DFT results

C (space group R-3m) ((0001) plane strained biaxially by -1%) was studied in rev-vdW-DF2, where its energy relative to the unstrained cell equals 7.299 meV/atom and its mean in-plane stress, positive in tension equals -12.83 GPa. Within MS2, InN (space group P-6m2) (remark: doubtful: it includes the strain energy of another functional's geometry) is found to have an energy relative to the wurtzite structure of 515.5 meV/atom. Within DFT (PBE), Ba2Bi (space group I4/mmm) is found to have a density of states within about 0.2 eV of the Fermi level of 0.616 states/eV per atom. Al3InP2As2 (space group Pm) ((001) plane strained biaxially by +1.6%) was studied in MS2, where its hole mass (harmonic mean over directions) equals 0.250 m_e. Within DFT-LDA, Al4Co (space group C2/m) (external pressure of 10 GPa) is found to have a density of states within about 0.2 eV of the Fermi level of 0.402 states/eV per atom. Within rSCAN, zinc-blende CdTe (space group F-43m) (+2.4% [001] uniaxial strain) is found to have a volume of 35.5 Å³ per atom. When unstrained CdTe (F-43m) is measured, the volume is 34.01 Å³/atom (diffraction). AgInTe2 (space group P-42_1m) ((100) plane strained biaxially by +3%) was studied in r2SCAN meta-GGA, where its volume equals 29.8 Å³ per atom. Experiment gives unstrained AgInTe2 (I-42d) a volume of 33.02 Å³/atom (diffraction). Within PET-OMAD-S (machine-learned potential), In6GaP5As2 (space group I4mm) is found to have a formation energy of -0.02 eV per atom.